Calculated properties

[r2SCAN+D3(BJ)] BiSb3Te6 (Pm): bulk modulus = 29 GPa [expt.: BiSb3Te6 (alloy, R-3m): bulk modulus 39 GPa (ultrasonic pulse-echo)]
[DFT (PBEsol)] ordered Sr0.5Ca0.5Mg (C2/m, no. 12): cell volume per atom = 32.7 Å³/atom